Calculated properties

According to HSE06+D3(BJ), Hf₃Se₂ (No. 139) (under uniaxial strain of +1% in the [110] direction) has a cell volume per atom of 20 A^3/atom.

At the r²SCAN+D3(BJ)-ATM level, MgAl₂SeS₃ (No. 8) shows a cell volume per atom of 22 A^3/atom.

At the r²SCAN+D3(BJ) level, Bi₂Sb₂SeSTe₄ (No. 10) shows a cell volume per atom of 31 A^3/atom.

At the DFT-HSE06 level, Hf₄Ta₄SiGe₃ (No. 38) shows a cell volume per atom of 18 A^3/atom.

At the OFR2 level, CsVOBrCl₃ (No. 1) ((100) biaxial strain, ε = -1%) shows a cell volume per atom of 27 A^3/atom.

At the DFT-r2SCAN level, ZnCdSn₃O₈ (No. 8) (under uniaxial strain of +0.5% in the [010] direction) shows a cell volume per atom of 13 A^3/atom.

According to DFT-HSE06, Mo3AlGa2Sb3 (Fmm2) (-0.8% biaxial strain in the (100) plane) has a cell volume per atom of 17 A^3/atom.

At the DFT-r2SCAN level, Al₃NPAs (No. 44) (pressurized to 5 GPa) shows a cell volume per atom of 16 A^3/atom.

According to DFT-PBEsol, SrYGa (P4/nmm) has a cell volume per atom of 31 A^3/atom.

At the DFT-r2SCAN level, Hg₄S₂SeTe (No. 8) shows a cell volume per atom of 29 A^3/atom.

At the HISS level, SrMgZnGa₂ (No. 119) (pressurized to 4 GPa) shows a cell volume per atom of 21 A^3/atom.

At the HISS level, CaMnF₆ (No. 148) ((0001) biaxial strain, ε = +0.5%) shows a cell volume per atom of 16 A^3/atom.

At the HSE06+D3 level, PtS₂Cl₂ (No. 12) (under uniaxial strain of +0.8% in the [010] direction) shows a cell volume per atom of 21 A^3/atom.

At the DFT-PBEsol level, Al4PNSb2 (P-4m2) shows a cell volume per atom of 21 A^3/atom.

According to DFT-PBEsol, sodium metaborate (No. 36) (under uniaxial strain of -3% in the [010] direction) has a cell volume per atom of 13 A^3/atom. Experiment gives unstrained NaBO2 (R-3c) a volume of 11.08 Å³/atom (diffraction).

At the DFT-PBEsol level, AgAlSnTeS₃ (No. 1) shows a cell volume per atom of 25 A^3/atom.